Simulation summary

[DFT (r2SCAN)] Ba3Si4B4O17 (P-1): formation enthalpy = -3.0 eV atom⁻¹
[hybrid DFT (HSE06)] trigonal Tl2Cd3Te4 (P-3m1): theoretical energy gap = 0.9 eV
[DFT (r2SCAN)] orthorhombic Y2ScC4S (Immm): theoretical energy gap = 0.0 eV
[r²SCAN+rVV10] tetragonal SrBiO2Br (I4mm): density ρ = 6.57 g/cm³, energy above the convex hull of competing phases = 45 meV per atom, crystal binding energy relative to isolated atoms = 4.45 eV atom⁻¹
[DFT (r2SCAN)] monoclinic Rb2Cd5In3O10 (Pm): bulk modulus = 117 GPa
[r²SCAN+rVV10] cubic Cs2NaAgCl6 (Fm-3m): net magnetization = 0.0 Bohr magnetons per atom
[r²SCAN+rVV10] rhombohedral YH2Cl (R-3m): density ρ = 3.65 g/cm³, energy above the convex hull of competing phases = -19 meV per atom, crystal binding energy relative to isolated atoms = 4.03 eV atom⁻¹
[DFT (r2SCAN)] Eu2Y2ON3 (P4/mmm): density ρ = 7.33 g/cm³, energy above the convex hull of competing phases = 61 meV per atom, crystal binding energy relative to isolated atoms = 5.72 eV atom⁻¹, electronic density of states at the Fermi level N(E_F) = 0.98 per eV per atom
[r²SCAN+rVV10] tetragonal NbOCl3 (P-421m), spin-paired calculation: V/N = 23 Å3/atom [experiment: NbOCl3 (P-421m): volume = 23.43 Å³/atom (diffraction)]
[r²SCAN+U] Mn2V3O8 (C2/m): density ρ = 4.55 g/cm³, energy above the convex hull of competing phases = 26 meV per atom
[r²SCAN+U] orthorhombic KCuMnF7 (Imma): current spin polarization P (maximized over direction) = 0.0 %, maximal altermagnetic spin-splitting energy = 0.00 eV, mean altermagnetic spin-splitting energy ⟨ΔE⟩ = 0.000 eV
[DFT (PBE)] rhombohedral BaAc2Si2O8 (R-3m): V/N = 14 Å3/atom
[HSEsol] orthorhombic AgMg2AlS4 (Pnma): theoretical lowest direct bandgap = 3.75 eV, density ρ = 2.94 g/cm³, energy above the convex hull of competing phases = 40 meV per atom
[DFT (r2SCAN)] trigonal HfSn2O6 (P-31m): V/N = 12 Å3/atom
[r²SCAN+rVV10] cubic Tl2SCl6 (Fm-3m): formation enthalpy = -0.8 eV atom⁻¹
[DFT (PBE)] trigonal LiMgGaF6 (P-31c): net magnetization = 0.0 Bohr magnetons per atom